Calculated properties

molybdenum tungsten selenide MoWSe4 [P-6m2]
functional: HSE06 hybrid DFT
computed max. energy gap near EF: 1.267 eV
computed E_gap (HOMO-LUMO): 1.267 eV
experimental value: Mo0.5W0.5Se2 (monolayer, P63/mmc): optical gap 1.57 eV (monolayer, 300 K, photoluminescence)

Li4NH [I4_1/a]
functional: DFT (PBE)
computed max. energy gap near EF: 2.044 eV
computed E_gap (HOMO-LUMO): 2.044 eV

Rb2GeS3 [C2/m], substitutional nitrogen impurity at the sulfur site (6-fold site), 16.7% N
functional: DFT (PBE)
computed max. energy gap near EF: 1.302 eV
computed E_gap (HOMO-LUMO): 0.439 eV

yttrium scandium aluminum nitride YSc3AlN5 [Cm], neutral yttrium-on-scandium antisite (site 1 of 3), 30-atom cell
functional: r2SCAN meta-GGA
computed max. energy gap near EF: 0.637 eV
computed E_gap (HOMO-LUMO): 0.637 eV

GeSb2Te4 [R3m]
functional: rev-vdW-DF2
computed max. energy gap near EF: 0.226 eV
computed E_gap (HOMO-LUMO): 0.226 eV

PbGe2SiO8 [C2], substitutional nitrogen impurity at the oxygen site (site 4 of 4), 12.5% N
functional: r2SCAN meta-GGA
computed max. energy gap near EF: 1.941 eV
computed E_gap (HOMO-LUMO): 1.914 eV

Ge2Si3 [Cm]
functional: revPBE
computed max. energy gap near EF: 0.573 eV
computed E_gap (HOMO-LUMO): 0.573 eV

Si2GeSn [Pmm2], neutral tin-on-silicon antisite (next to 2 Si and 2 Sn), under +2% of biaxial strain in the (001) plane ({001} on the underlying tetragonal axes), 32-atom cell
functional: PBE0
computed max. energy gap near EF: 1.232 eV
computed E_gap (HOMO-LUMO): 1.232 eV

tantalum niobium oxide TaNbO5 [P2_1/m], neutral oxygen-site vacancy (site 3 of 4), 28-atom cell
functional: LAK
computed max. energy gap near EF: 1.616 eV
computed E_gap (HOMO-LUMO): 0.629 eV

Na4Ag4SeSTe2 [I4mm], Zn substituting for Ag, 1 in 8
functional: DFT (PBEsol)
computed max. energy gap near EF: 0.278 eV
computed E_gap (HOMO-LUMO): 0.000 eV

MgZn5O6 [P3m1], S substituting for O (site 2 of 6), 1 in 18
functional: HSE06@PBE
computed max. energy gap near EF: 2.423 eV
computed E_gap (HOMO-LUMO): 2.423 eV

cadmium zinc sulfide CdZnS2 [R3m], neutral sulfur-site vacancy (next to 1 Cd and 3 Zn), 28-atom cell
functional: HSE06@PBE
computed max. energy gap near EF: 2.384 eV
computed E_gap (HOMO-LUMO): 2.384 eV

In3GaSe2S2 [P3m1]
functional: PBEsol+D3
computed max. energy gap near EF: 0.536 eV
computed E_gap (HOMO-LUMO): 0.536 eV

ordered inverse spinel Zn2TiO4
functional: LDA+U
computed max. energy gap near EF: 2.745 eV
computed E_gap (HOMO-LUMO): 2.745 eV
experimental value: Zn2TiO4 (cubic inverse spinel, Fd-3m): optical gap 3.56 eV (direct Tauc plot, phase assigned within multiphase powder, diffuse reflectance Tauc plot)

C3Si2 [R3m], neutral carbon-site vacancy (site 3 of 6), 40-atom cell
functional: DFT (PBEsol)
computed max. energy gap near EF: 0.558 eV
computed E_gap (HOMO-LUMO): 0.558 eV

HfZrO4 [P-4m2], neutral Hf vacancy, 24-atom cell
functional: DFT-LDA
computed max. energy gap near EF: 3.054 eV
computed E_gap (HOMO-LUMO): 0.000 eV

magnesium palladium oxide Mg2Pd3O8 [P6_3mc], substitutional iridium impurity at the palladium site, 1 in 6
functional: r2SCAN meta-GGA
computed max. energy gap near EF: 0.571 eV
computed E_gap (HOMO-LUMO): 0.571 eV

cadmium magnesium zinc sulfide CdMgZn2S4 [P3m1]
functional: HSE06 hybrid DFT
computed max. energy gap near EF: 2.869 eV
computed E_gap (HOMO-LUMO): 2.869 eV

titanium oxide TiO2 [P3_121]
functional: HSEsol
computed max. energy gap near EF: 5.024 eV
computed E_gap (HOMO-LUMO): 5.024 eV
experimental value: TiO2 (phase not stated): band gap 3.0 eV (298 K)

MgCdTe2 [P3m1]
functional: HSEsol
computed max. energy gap near EF: 1.970 eV
computed E_gap (HOMO-LUMO): 1.970 eV

LiBC [P6_3/mmc]
functional: PBE0@PBE
computed max. energy gap near EF: 2.341 eV
computed E_gap (HOMO-LUMO): 2.341 eV

willemite-II Si3N4, neutral silicon-on-nitrogen antisite, 28-atom cell
functional: PBE0@PBE
computed max. energy gap near EF: 2.030 eV
computed E_gap (HOMO-LUMO): 1.920 eV
total spin moment per cell: 1 Bohr magnetons
largest atomic spin magnetic moment: 0.233 Bohr magnetons
experimental value: undoped Si3N4 (amorphous): band gap 5.0 eV (approximate value)

Pb2SSe [R-3m], neutral sulfur-site vacancy, 28-atom cell
functional: HSE06@PBE
computed max. energy gap near EF: 0.488 eV
computed E_gap (HOMO-LUMO): 0.488 eV
experimental value: undoped PbS0.5Se0.5 (alloy, Fm-3m): band gap 0.33 eV (300 K)

zinc cadmium tin oxide Zn3CdSn2O8 [Pm], neutral oxygen self-interstitial, 28-atom cell
functional: HSE06@PBE
computed max. energy gap near EF: 2.482 eV
computed E_gap (HOMO-LUMO): 2.482 eV

RbKAs2F12 [P-1], substitutional germanium impurity at the arsenic site, 1 in 4
functional: PBE0@PBE
computed max. energy gap near EF: 6.848 eV
computed E_gap (HOMO-LUMO): 1.560 eV
total spin moment per cell: 0.988 Bohr magnetons
largest atomic spin magnetic moment: 0.116 Bohr magnetons

Ca3BN3 [P4/mmm], neutral N vacancy (5-fold site), 28-atom cell
functional: DFT (PBE)
remark: doubtful
computed max. energy gap near EF: 0.554 eV

wurtzite GaAs, substitutional iron impurity at the gallium site, 1 in 18
functional: HSE06 hybrid DFT
remark: doubtful: the step to a band edge, which was taken from another method's bands, may not hold here
computed max. energy gap near EF: 0.435 eV
computed E_gap (HOMO-LUMO): 0.435 eV
experimental value: undoped GaAs (ZnS type, F-43m): band gap 1.35 eV (298 K)

LaBN2 [P-1]
functional: PBE0@PBE
computed max. energy gap near EF: 4.152 eV
computed E_gap (HOMO-LUMO): 4.152 eV

scandium indium nitride Sc4InN5 [R-3m], substitutional sulfur impurity at the nitrogen site (site 3 of 3), 1 in 15
functional: SCAN
computed max. energy gap near EF: 0.873 eV
computed E_gap (HOMO-LUMO): 0.000 eV

W2S3Se [Pmn2_1]
functional: PBE0
computed max. energy gap near EF: 2.208 eV
computed E_gap (HOMO-LUMO): 2.208 eV

Hf2GeSiO8 [I-4], neutral oxygen-site vacancy (next to 1 Si), 24-atom cell
functional: HSE06@PBE
computed max. energy gap near EF: 3.724 eV
computed E_gap (HOMO-LUMO): 3.724 eV

Si2GeN4 [P1], substitutional antimony impurity at the germanium site (site 2 of 4), 1 in 4
functional: PBE+D3(BJ)
computed max. energy gap near EF: 1.909 eV
computed E_gap (HOMO-LUMO): 0.415 eV